First-principles data

Q: What does LAK give for monoclinic Ca$_2$RhZnO$_6$ (C2/m)?
A: The largest on-site spin moment is 1.459 μB.

Task: estimate the PBEsol+U+SOC result for rhombohedral Ca$_2$MnBr$_6$ (R-3).
Answer: largest on-site spin moment 4.612 μB and largest single-atom μ$_{orb}$ (magnitude) 0.004 μB

Q: What does r²SCAN+rVV10 give for cubic SrMnIn$_3$ (Pm-3m) (-1% uniaxial deformation along [001])?
A: The largest on-site spin moment is 3.146 μB.

Q: What does DD-RSH-CAM give for RuCuC5N6O (I4mm)?
A: The largest on-site spin moment is 0.880 μB and the median optical transition energy is 12.51 eV.

Task: estimate the HSE12s result for tetragonal VHfS$_4$ (I-4) (collinear AFM, moments changing sign from one (110) plane to the next).
Answer: largest on-site spin moment 1.087 μB

Q: What does HSEsol give for tetragonal CsRbIrCl$_4$Br$_2$ (I-4m2)?
A: The largest on-site spin moment is 0.608 μB.

Q: What does HSE06 hybrid DFT give for rhombohedral DyAgSe$_2$ (R-3m)?
A: The largest on-site spin moment is 4.821 μB.

Q: What does r²SCANh give for rhombohedral CsTmS$_2$ (R-3m) (+1% isotropic strain within the (0001) plane)?
A: The largest on-site spin moment is 1.825 μB.

Q: What does PBEsol+U+SOC give for hexagonal neptunium(III) bromide (P6$_3$/m) ((0001) in-plane biaxial strain of +2.4%, no out-of-plane cell relaxation)?
A: The largest on-site spin moment is 3.690 μB and the largest single-atom μ$_{orb}$ (magnitude) is 2.717 μB.

Task: estimate the SCAN result for wolframite nickel tungsten oxide.
Answer: largest on-site spin moment 1.675 μB
As measured, NiWO4 (P2/c) has an ordered moment of 2.25 μB (single crystal, for Ni, single-crystal neutron diffraction).

Task: estimate the LAK result for trigonal PbMoF$_6$ (P312) (-1.5% uniaxial deformation along [0001]).
Answer: largest on-site spin moment 1.702 μB

Q: What does LDA (VWN) give for Rb3FeH6 (Fm-3m)?
A: The largest on-site spin moment is 1.060 μB.

Task: estimate the r2SCAN meta-GGA result for orthorhombic Hf$_2$TiVO$_8$ (Pmmn).
Answer: largest on-site spin moment 0.976 μB and relative energy E$_{rel}$ (reference: Imm2 ordering) -1.339 meV atom⁻¹

Task: estimate the DFT (PBEsol) result for tetragonal Fe$_2$InSi (P4/mmm) (collinear AFM, moments changing sign from one (110) plane to the next).
Answer: largest on-site spin moment 0.000 μB and energy relative to the ferromagnetically initialized state 16.64 meV per Fe atom

Task: estimate the revTPSS result for orthorhombic LiVPO$_5$ (Aem2).
Answer: largest on-site spin moment 0.982 μB

Task: estimate the r2SCAN meta-GGA result for La6IrO12 (R-3) (+1% biaxial strain in the (0001) plane).
Answer: largest on-site spin moment 1.657 μB, median optical transition energy 6.929 eV, strain-induced change in total energy 1.988 meV atom⁻¹ and average in-plane stress (tensile positive) 2.164 GPa